First-principles data

formula; symmetry; case; functional; remark; result; experimental value
Li2FeI4; P-42m; -; r2SCAN+rVV10; -; "density 4.01 g/cm³; energy above competing phases 45 meV/atom; cohesive energy 2.88 eV/atom"; -
kagome SnCo; -; -; r²SCAN; -; energy of formation 0.1 eV per atom; formation enthalpy = -7 kcal/mol, or -0.15 eV/atom (298 K)
Pt₄Sr₂P₃; #119; -; r²SCAN; -; "elongation of the equilibrium shape 1.05; flatness of the equilibrium shape 1; mean surface energy of the equilibrium shape 0.87 J/m²; formation energy of a 5 nm particle -0.906 eV per atom; sphericity of the equilibrium shape 0.91"; -
Nb₄TiC₄; #87; -; r²SCAN; -; "elongation of the equilibrium shape 1; flatness of the equilibrium shape 1.088; share of the equilibrium shape on its main form of face 60 %; mean surface energy of the equilibrium shape 2.04 J/m²; formation energy of a 5 nm particle -0.506 eV per atom; sphericity of the equilibrium shape 0.83"; -
MgV3O7; Pnma; -; r2SCAN+U; -; "shear modulus 40 GPa; Young's modulus 104 GPa"; -
stannite HgCu₂GeTe₄; #121; (001) surface; r2SCAN+rVV10; -; surface energy 0.5 J/m²; -
YSi₃; #139; interstitial S; r²SCAN; with the framework broken; binding energy of one added S atom 0.00 eV; -
SbTe₂Se₆; #12; -; r2SCAN+rVV10; -; net moment 0.0 μB per atom; -
Pt₆Si₅; #11; (103) surface; r²SCAN; -; surface energy 1.6 J/m²; -
Mg₂Sc₆C; #225; -; PBEsol; -; "density 2.87 g/cm³; energy above competing phases -3 meV/atom; states at Fermi level 1.34 per eV per atom"; -
Ta₂Se; #129; (001) surface; r²SCAN; -; surface energy 0.1 J/m²; -
MgCl₆; #12; -; a hybrid's calculation of manganese's light (HSE06 ΔSCF on r2SCAN+U's structure, scaled to measurement); -; energy of Mn²⁺'s emission 1.957 eV; -